Simulation summary

| compound | space group | case | theory | remark | result | expt. |
|---|---|---|---|---|---|---|
| Co1 Fe1 La2 Si2 | P-4m2, tetragonal | - | PBEsol | - | a-axis length 3.985 Å; unit cell dimension c 7.221 Å; density 6.498 g/cm³; average distance from each atom to its closest neighbor 2.538 Å; shortest Fe–neighbor distance in the first coordination shell 2.298 Å; longest Fe–neighbour distance in the first coordination sphere 2.298 Å | - |
| Co3 Ge2 Nb3 Si1 | P-62m, hexagonal | -2% biaxial strain in the (10-10) plane | PET-OMat-S (machine-learned potential) | - | E_strain 10.97 meV/atom; mean in-plane normal stress in the tension-positive convention -6.417 GPa | - |
| ScAl3O6 | R-3 | - | SevenNet-0 (machine-learned potential) | - | E_form -3.13 eV/atom | - |
| Cu1 Ga1 O2 | P4/mmm, tetragonal | - | revTPSS | doubtful: it includes the strain energy of another functional's geometry | E_form -0.85 eV/atom | - |
| As1 I3 | R-3, rhombohedral | +1% uniaxial strain along [1-100] | r2SCAN+D3(BJ) | - | a-axis length 7.244 Å; unit cell dimension c 20.64 Å; density 4.866 g/cm³; average distance from each atom to its closest neighbor 2.665 Å; shortest As–neighbor distance in the first coordination shell 2.665 Å; longest As–neighbour distance in the first coordination sphere 3.234 Å | unstrained As1 I3 (R-3): a = 7.208, c = 21.436 Å (diffraction); unstrained As1 I3 (hexagonal, R-3): density 4.73 g/cm³ (298 K) |
| rhombohedral BaTiO3 | - | -1.5% uniaxial strain along [0001], other dimensions held | PBEsol0 | - | calculated band gap 4.65 eV | unstrained BaTiO3 (P4mm): band gap 3.05 eV (ceramic, 298 K) |
| Al2 Ca1 Hf1 O6 | Imm2, orthorhombic | at 8 GPa | PBE | - | longest Ca–neighbour distance in the first coordination sphere 2.368 Å; relative volume change -4.249 % | - |
| Al1 Co1 Ru1 Ta1 | Pmmm, orthorhombic | on the lattice of TaRuIrCo | LDA | - | density of states N(E) averaged over approximately EF ± 0.2 eV 0.898 states/eV per atom; ⟨vF⟩ 3.094 10⁵ m/s; largest on-site spin moment 0.000 Bohr magnetons | - |
| Bi1 Te1 | P-3m1, trigonal | - | PET-OMat-S+D3(BJ) (machine-learned potential) | - | atomic volume 33.9 Å^3/atom | volume 33.89 Å³/atom (diffraction) |
| O3 Sn1 Zn1 | R3m, rhombohedral | +1.2% biaxial strain in the (0001) plane | r2SCAN+rVV10 | - | calculated band gap 0.47 eV | O3 Sn1 Zn1 (phase not stated): band gap 3.5 eV (1e+20 carriers per cm³) |
| Co3 Mn5 N2 | Pmm2, orthorhombic | - | AM05 | doubtful: it includes the strain energy of another functional's geometry | E_form -0.13 eV/atom | - |
| Ag3CuSn4 | P-3m1 | - | PET-OMat-S (machine-learned potential) | - | stiffness matrix element C11 65.39 GPa; stiffness matrix element C12 65.34 GPa; stiffness matrix element C13 41.73 GPa; stiffness matrix element C33 84.67 GPa; stiffness matrix element C44 22.51 GPa | - |
| L12 PdPt3 | - | - | EAM (force field) | without LO-TO splitting | highest-frequency Γ mode without LO–TO splitting 182 1/cm | - |
| pyrochlore Y2Zr2O7 | - | -2.4% biaxial strain in the (001) plane, other dimensions held | PBEsol | - | electron band mass 0.71 m_e | - |
| Ge1 N4 Si2 | R3m, rhombohedral | - | LDA | - | calculated band gap 2.56 eV | - |
| γ-TiCu | P4/nmm, tetragonal | at 12 GPa | PBEsol | - | atomic volume 12.9 Å^3/atom | TiCu (P4/nmm) at ambient pressure: volume 14.22 Å³/atom (diffraction) |
| NbW3Se4Te4 | Pm | +4.5% shear strain between [010] and [100] | LDA | - | calculated band gap 0.00 eV | - |
| Ge1 N8 Si5 | F-43m, cubic | - | r2SCAN | doubtful: it includes the strain energy of another functional's geometry | E_form -0.91 eV/atom | - |
| Nb1 O6 Sr2 Ti1 | I4/m, tetragonal | - | PBE | - | E_form -3.01 eV/atom | - |
| fluorite-type SiO2 | - | - | LDA | - | atomic volume 7.7 Å^3/atom | SiO2 (P3121): volume 12.62 Å³/atom (diffraction) |
| Hf1 Mo1 O7 Sr3 | I4mm, tetragonal | - | MACE-MPA-0 (machine-learned potential) | - | atomic volume 14.6 Å^3/atom | - |
| Au3 Cs1 O2 | P-3m1, trigonal | - | HSE06 | - | calculated min. direct gap 3.169 eV | - |
| As1 Ga1 In1 P1 | Pm, monoclinic | - | PBEsol | - | shortest In–neighbor distance in the first coordination shell 2.529 Å; longest In–neighbour distance in the first coordination sphere 2.626 Å | - |
| Li2 Ni1 O8 W2 | P-1, triclinic | -1.5% biaxial strain in the (010) plane | PBEsol | - | atomic volume 10.0 Å^3/atom | unstrained Li2 Ni1 O8 W2 (P-1): volume 10.34 Å³/atom (diffraction) |